compound & space group & system & theory & cell volume per atom [Å³ per atom] & measured \\
\hline
WFeSr$_4$O$_8$ & Cmmm, #65 & - & PBE+U & 14.8 & - \\
VTi$_3$Si$_8$ & Amm2, #38 & - & r²SCAN & 13.8 & - \\
Al$_2$Fe$_2$MgO$_6$ & Pnnm, #58 & - & PBE+U & 11.7 & - \\
cubic perovskite TiBaO$_3$ & - & - & GGA-PBE & 13.0 & volume = 12.87 Å³/atom (diffraction) \\
AlScO$_3$ & R3c, #161 & - & SevenNet-l3i5 (machine-learned potential) & 10.0 & AlScO3 (Pnma): volume = 9.30 Å³/atom (283 K, diffraction) \\
VCoK$_2$F$_8$ & Cmme, #67 & - & PBE+U & 15.3 & - \\
6H hexagonal perovskite MoCr$_2$Ba$_3$O$_9$ & - & - & PBE+U & 13.6 & - \\
alpha-WC & - & - & PET-OMAD-S (machine-learned potential) & 10.3 & volume = 10.38 Å³/atom (diffraction) \\
Zr$_2$Sr$_3$O$_7$ & I4/mmm, #139 & - & PET-OMat-S (machine-learned potential) & 15.3 & - \\
GaAlCu$_2$O$_4$ & Imm2, #44 & (001) biaxial strain, ε = -0.5% & PET-OMat-S (machine-learned potential) & 10.7 & - \\
AgSbSe$_2$ & P3m1, #156 & at 6 GPa & DFT-LDA & 25.3 & - \\
TaMoRuCo & Pmmm & - & MACE-MPA-0 (machine-learned potential) & 14.6 & - \\